We ran DFT (PBEsol) on Sn2HfTiO6 (P4/mmm) and found that its theoretical band gap is 1.09 eV.

When a free-standing 2D crystal of BiSb3S6 is calculated with HSE06@PBE, the theoretical band gap is 1.23 eV.

When antifluorite lithium sulfide (Fm-3m) ((110) biaxial strain, ε = +2.4%) is calculated with r2SCAN meta-GGA, the theoretical band gap is 3.79 eV.

We ran GW (G₀W₀@PBE) on InAlP2 (P-4m2) (ε_[001] = +2.4%, uniaxial) and found that its theoretical band gap is 2.15 eV. Experiment gives In0.5Al0.5P (zincblende random alloy, F-43m) a smallest direct gap of 2.6 eV (film, low-temperature optical absorption).

When LaYAl2O6 (I-42m) (+1.6% uniaxial strain along [100], other dimensions held) is calculated with PBE+rVV10L, the theoretical band gap is 3.67 eV.

When a sheet of MnMgSSe is calculated with HSE06 hybrid DFT (remark: not the ground state), the theoretical band gap is 3.14 eV.

When SnGe3O8 (C2/m) (ε_[001] = -1%, uniaxial) is calculated with HSE06@PBE, the theoretical band gap is 3.43 eV.

When Al2PAs (P3m1) ((0001) biaxial strain, ε = +2%) is calculated with HSE06@PBE, the theoretical band gap is 1.99 eV.

When ZnAl2SnO6 (P-3m1) ((0001) biaxial strain, ε = +1%) is calculated with r2SCAN meta-GGA, the theoretical band gap is 0.00 eV.

We ran SCAN on HfTiO2S2 (Cmmm) (at 16 GPa) and found that its theoretical band gap is 0.00 eV.

When IrCu (R-3m) (started as CuPt type) is calculated with r2SCAN meta-GGA, the theoretical band gap is 0.00 eV.

We ran HSE06@PBE on Y3CF5 (P-62m) and found that its theoretical band gap is 2.19 eV.

When LaKO2 (P6_3/mmc) (pressure: 1.5 GPa) is calculated with RPBE, the theoretical band gap is 1.29 eV.

When CaC2 (calcium carbide) (I4/mmm) is calculated with r2SCAN meta-GGA, the theoretical band gap is 1.66 eV.

We ran rev-vdW-DF2 on Zn4SnSeTe4 (P4mm) and found that its theoretical band gap is 0.00 eV.

We ran DFT (PBEsol) on TaNbO4 (P-42_1m) (+0.75% [001]/[100] shear strain) and found that its theoretical band gap is 0.00 eV.